| Formula | Space group | System | Theory | Remark | Result | experiment |
|---|---|---|---|---|---|---|
| Fe2CoNiB2 | Fmm2 | (110) surface, 3.6 Å film | DFT (r2SCAN) | doubtful: it includes the strain energy of another functional's geometry | surface energy σ 2.45 J/m² | - |
| YScSi2O7 | C2 | - | r²SCANh | - | theoretical largest gap near EF 6.305 eV; theoretical HOMO-LUMO energy gap ΔEHL 6.305 eV | - |
| Pt8Ge3Si5 | Pm | Bi substituting for Ge (next to 2 Ge and 6 Pt), 1 in 6 | r²SCAN+SOC | - | density of states N(E) averaged over approximately EF ± 0.4 eV 0.287 states/eV per atom | - |
| rhombohedral CdCl2 | R-3m | - | PBE+D4 | - | cell volume per atom 25.1 A^3/atom | volume = 24.94 Å³/atom (diffraction) |
| rhombohedral Cd3Hg2S4Se(11-20) surface | R3m | 6.4 Å film | PBEsol+D3 | - | E_vac − E_VBM 5.59 eV | - |
| trigonal In2SeS | P3m1 | two-dimensional structure, 4 layers | PBEsol+D3(BJ) | doubtful | E_vac − E_VBM 5.57 eV | - |
| orthorhombic ZrTiO4(100) surface | Pmn21 | 5.9 Å film | PBE+U | - | E_vac − E_VBM 7.27 eV | - |
| reidite (ZrSiO4) | I41/a | (001) surface, 5.2 Å film | PET-OMAD-S (machine-learned potential) | - | surface energy σ 1.03 J/m² | - |